* MnPd8Cu2 [C2/m]: r2SCAN largest spin moment within a sphere 4.17 μB
* hexagonal Hf$_{2}$Fe$_{3}$Sn [P6$_{3}$/mmc]: r2SCAN largest spin moment within a sphere 2.42 μB, best other order less best altermagnet -304 meV per magnetic atom
* monoclinic RbKMn$_{2}$Br$_{6}$ [C2/c]: r2SCAN+U+rVV10 largest spin moment within a sphere 4.40 μB, best other order less best altermagnet -0.2 meV per magnetic atom
* ScZrFe2Si2C [Cm]: r2SCAN largest spin moment within a sphere 0.84 μB
* monoclinic Ba$_{6}$As$_{2}$SeS [P2$_{1}$/c]: r2SCAN+rVV10 largest spin moment within a sphere 0.08 μB
* tetragonal Cr$_{2}$MnB$_{2}$ [P4/mbm]: r2SCAN largest spin moment within a sphere 2.60 μB, best other order less best altermagnet -39 meV per magnetic atom
* orthorhombic Hf$_{2}$Co$_{2}$Al [Immm]: r2SCAN largest spin moment within a sphere 0.36 μB
* orthorhombic PuNiC$_{2}$ [Amm2]: r2SCAN largest spin moment within a sphere 4.69 μB
* monoclinic ScPuI$_{4}$ [P2/m]: r2SCAN+rVV10 largest spin moment within a sphere 5.43 μB
* hexagonal La$_{6}$CoTe$_{2}$ [P$\bar{6}$2m]: r2SCAN+rVV10 largest spin moment within a sphere 0.17 μB
* tetragonal V$_{2}$Co$_{2}$Au [P4/mbm]: r2SCAN largest spin moment within a sphere 0.93 μB, mean spin splitting in the top 1 eV of filled states 0.050 eV, mean spin splitting in the bottom 1 eV of empty states 0.051 eV, best other order less best altermagnet 5.2 meV per magnetic atom
* monoclinic Cs$_{3}$TiTe$_{3}$ [C2/m]: r2SCAN+rVV10 largest spin moment within a sphere 0.45 μB
* monoclinic TiMn$_{2}$Pt$_{8}$ [C2/m]: r2SCAN largest spin moment within a sphere 4.00 μB
* CsFe(SO4)2 [P-3]: r2SCAN+U largest spin moment within a sphere 4.08 μB
* tetragonal La$_{2}$MnZnC [P4/mmm]: r2SCAN largest spin moment within a sphere 2.93 μB
* CrN [P63/mmc]: r2SCAN largest spin moment within a sphere 2.19 μB, best other order less best altermagnet -353 meV per magnetic atom; vs experimental value: CrN (orthorhombic antiferromagnetic, Pnma): ordered moment = 2.36 μB (for Cr, neutron diffraction)
* hexagonal Zr$_{6}$MnSb$_{2}$ [P$\bar{6}$2m]: r2SCAN largest spin moment within a sphere 2.96 μB
* monoclinic Na$_{2}$PbNpI$_{8}$ [P2/m]: r2SCAN+U largest spin moment within a sphere 3.20 μB
* monoclinic Ce$_{2}$Ni$_{5}$B$_{4}$ [C2/m]: r2SCAN largest spin moment within a sphere 0.64 μB
* tetragonal Ru$_{2}$VGe [P4/mmm]: r2SCAN largest spin moment within a sphere 1.02 μB
* triclinic NiIn(BO$_{3}$)$_{2}$ [P$\bar{1}$]: r2SCAN+U largest spin moment within a sphere 1.12 μB
* cubic Co$_{2}$HfAl [Fm$\bar{3}$m]: r2SCAN largest spin moment within a sphere 1.17 μB
* orthorhombic CoFeS$_{2}$ [Aem2]: r2SCAN+rVV10 largest spin moment within a sphere 3.08 μB
* tetragonal Ca$_{4}$PuS$_{5}$ [I4/mmm]: r2SCAN largest spin moment within a sphere 5.11 μB